Calculations on oxygen substituting for nitrogen (O_N) in Sr2NCl (strontium nitride chloride) (space group R-3m) (1/7 substitution) with DFT-PBE yield a length of lattice vector a of 3.902 Å, a unit cell dimension c of 21.18 Å, a mean dopant-site bond length (CN = 6) of 2.661 Å and a relative change in volume per atom of -1.211 %.
With DFT-r2SCAN, we obtain for the neutral oxygen vacancy (V_O) (next to 2 Nb) in ordered KTa0.5Nb0.5O3 (space group P4/mmm) (40-atom host supercell, chemical potentials taken from the elemental phases) (remark: doubtful) a formation energy E_f of 5.6 eV.
With PET-OMat-S (machine-learned potential), we obtain for ordered GeS0.2Te0.8 (010) (space group Cm) (8.3 Å thick film) a surface energy of 0.2 J/m2.
With r²SCAN+rVV10, we obtain for neutral lead on the titanium site (Pb_Ti) in tetragonal lead(II) titanate (40-atom supercell at +2% equibiaxial strain parallel to (001), pure elements as reservoirs) a formation energy E_f of 7.8 eV.
With HSE06@PBE, we obtain for ordered Si2.25Ge0.75N4 (space group P1) a calculated widest band gap in the vicinity of the Fermi level of 5.468 eV and a calculated electronic gap between occupied and empty levels of 5.468 eV.
Calculations on NbNO (100) (space group I41md) (3.9 Å thick film) with SevenNet-l3i5 (machine-learned potential) yield a surface energy of 0.5 J/m2.
Calculations on CrMo3 (space group Fm-3m) with DFT-PBE yield a formation energy per atom of 0.1 eV atom⁻¹.
Calculations on hexagonal molybdenum monophosphide (11-20) (4.9 Å thick film) with SevenNet-l3i5 (machine-learned potential) yield a surface energy of 1.6 J/m2.
Calculations on the (110) face of MgO (magnesium monoxide) (space group Fm-3m) (15.0 Å thick film) with PET-OMAD-S (machine-learned potential) yield a surface energy of 2.3 J/m2. When MgO (Fm-3m) is measured, the surface energy is 1.2 J/m² (298 K).
Calculations on the (100) face of WGe2 (tungsten digermanide) (space group I4/mmm) (8.3 Å thick film) with rVV10 (remark: doubtful: it includes the strain energy of another functional's geometry) yield a surface energy of 1.9 J/m2.
Calculations on ilmenite-type nickel titanium trioxide (0001) (4.5 Å thick film) with DFT-r2SCAN (remark: not the ground state) yield an E_vac − E_CBM of 1.9 eV.
Calculations on K2AgInCl6 (space group Fm-3m) with PET-OMAD-S (machine-learned potential) yield a bulk modulus K of 32 GPa.
Calculations on a (110) film of CdS (about 10 Å thick) with DFT-PBE yield a calculated electronic band gap of 1.6 eV.
With DFT-PBE, we obtain for nitrogen substituting for oxygen (N_O) (site 3 of 3) in ordered Mg0.75Zn0.25O (space group P4/mmm) (biaxial ε∥ = +1.6% on (001), doping level 1/16) (remark: doubtful: the moment doesn't fit the electron count, so bands are partly filled on this k-mesh) a total magnetization of the cell of 0.630 μ_B and a largest local spin magnetic moment μ_spin of 0.096 μ_B.
With optB88-vdW, we obtain for collapsed tetragonal calcium iron arsenide (100) (5.9 Å thick film) (remark: doubtful) a calculated electronic band gap of 0.0 eV.
Calculations on V5B2Si (space group I4/mcm) with DFT-PBEsol yield an atomic volume of 11 Å3/atom. Experiment gives it a volume of 11.38 Å³/atom (diffraction).
Calculations on nitrogen substituting for oxygen (N_O) in cubic perovskite barium zirconium oxide (16.7% N doping) with vdW-DF2 yield a total magnetization of the cell of 1 μ_B and a largest local spin magnetic moment μ_spin of 0.707 μ_B.
Calculations on carbon substituting for nitrogen (C_N) (next to 1 Al and 5 Sc) in ordered Sc0.75Al0.25N (space group Cmmm) (1/16 substitution) with DFT-r2SCAN yield a length of lattice vector a of 6.238 Å, a b-axis length of 8.868 Å, a unit cell dimension c of 3.124 Å, a mean dopant-site bond length (CN = 6) of 2.223 Å and a relative change in volume per atom of 0.779 %.
With DFT-PBEsol, we obtain for arsenic substituting for tellurium (As_Te) in a sheet of TiPtSe3Te (12.5% As doping) an electronic DOS in a window of about ±0.4 eV centered on the Fermi energy of 0.245 states/eV per atom.
With DFT-PBE, we obtain for PtNiSi2 (space group Pmn21) an electronic DOS in a window of about ±0.2 eV centered on the Fermi energy of 0.291 states/eV per atom.
Calculations on TiCrSe2 (11-20) (space group P-3m1) (3.6 Å thick film) with DFT-PBE yield a WF of 4.2 eV.
Calculations on the (001) face of low cristobalite (silicon(IV) oxide) (7.1 Å thick film) with HSE06@PBE yield an E_vac − E_VBM of 9.5 eV. Experiment gives SiO2 (amorphous) an ionisation energy of 9.4 eV.
With DFT-PBE, we obtain for the (10-10) face of VN (vanadium(III) nitride) (space group P63/mmc) (9.5 Å thick film) a surface energy of 2.0 J/m2.
With rev-vdW-DF2, we obtain for a sheet of Ge2Sc2S5 (space group P-3m1) (2 layers) a cleavage energy of 0.3 J/m2.